Compound, Symmetry, System, Theory, V/N [Å³ per atom], observed
Cu2 O8 S1 Se1, "Amm2, #38", (001) plane strained biaxially by -2%, PET-OMat-S+D3(BJ) (machine-learned potential), 11.4, -
Ge1 Pb1 Si14, "P-42m, #111", (100) plane strained biaxially by -2%, PBEsol, 20.6, -
zinc-blende indium arsenide, "F-43m, #216", (001) plane strained biaxially by -1%, SevenNet-l3i5+D3(BJ) (machine-learned potential), 28.4, unstrained InAs (F-43m): volume = 27.79 Å³/atom (diffraction)
BiAlO3, R3m, -, LDA, 10.6, -
Al2 Ga6 N1 P7, "Pm, #6", (100) plane strained biaxially by -0.8%, PBE, 19.3, -
L12 ScIn₃, -, -, PET-OMat-S (machine-learned potential), 23.5, volume = 22.18 Å³/atom (diffraction)
ordered Sc₀.₂₅Al₀.₇₅N, "Pm-3m, #221", external pressure of 4 GPa, MACE-MPA-0+D3(BJ) (machine-learned potential), 9.0, -
fluorite-type nickel disilicide, -, (110) plane strained biaxially by -1.6%, GFN1-xTB (tight binding), 14.9, unstrained NiSi2 (Fm-3m): volume = 13.17 Å³/atom (diffraction)
ordered Cd₀.₂₅Zn₀.₇₅S₀.₂₅Se₀.₇₅, "R3m, #160", -, r²SCAN, 23.3, -
L12 PtNi3, Pm-3m, -, revPBE, 12.4, -
face-centered cubic titanium, -, -, PBEsol, 16.7, Ti (P63/mmc): volume = 17.64 Å³/atom (diffraction)
Hf4ZrW3C8, Cm, +1.2% biaxial strain in the (001) plane, SevenNet-0 (machine-learned potential), 11.9, -
O6 Sn1 Sr2 Zr1, "I4/m, #87", external pressure of 2.5 GPa, PET-OMat-S (machine-learned potential), 13.7, -
Ga2BAs3, P3m1, at 0.5 GPa, PBE, 20.3, -
ordered TiGe₀.₅Si₁.₅, "C2, #5", (001) plane strained biaxially by -4.5%, PET-OMat-S (machine-learned potential), 13.6, -
As1 Cd1 P1 Sn1, "R3m, #160", -2.4% [0001] uniaxial strain, PBEsol, 26.5, -